Simulation summary

Q: What does PBEsol+D3(BJ) give for Cu_i[0] in LiLu4AlSe8 (F-43m) (relative to the pure elements, supercell of 28 atoms) (remark: doubtful: it includes the strain energy of another functional's geometry)?
A: The formation energy E_f is 1.18 eV.

Task: estimate the PET-OMat-S+D3(BJ) (machine-learned potential) result for BiSbSeTe2 (R3m).
Answer: G_VRH 22.17 GPa, modulus of elasticity (Hill average) 57.00 GPa, second-order elastic constant C11 82.60 GPa, second-order elastic constant C12 26.34 GPa, second-order elastic constant C13 33.37 GPa and second-order elastic constant C33 53.13 GPa

Q: What does r2SCAN give for CaGa2 (P63/mmc)?
A: The density of states within about 0.2 eV of the Fermi energy is 0.093 states/eV per atom.

Task: estimate the PBEsol result for the CdMgTe2 (11-20) surface (P3m1) (t_film = 11.4 Å).
Answer: valence band maximum below the vacuum level 5.60 eV

Task: estimate the HSE06 result for rhombohedral CrCl3.
Answer: largest single-site spin moment (m_max) 2.759 μB
Experimentally, it has an ordered moment of 2.86 μB (single crystal, for Cr, 5.5 K, single-crystal neutron diffraction).

Q: What does PBE give for the FeB-type ZrSi (010) surface (t_film = 7.5 Å)?
A: The work function Φ is 3.54 eV.

Task: estimate the PBE result for the (001) surface of Zr2AlN3 (I4/mmm) (20.0 Å film).
Answer: density of states within about 0.2 eV of the Fermi energy 0.296 states/eV per atom

Q: What does r²SCAN+D3(BJ) give for the Ga4AlSb5 (11-20) surface (R3m) (t_film = 6.6 Å) (remark: doubtful: it includes the strain energy of another functional's geometry)?
A: The surface energy is 0.71 J m-2.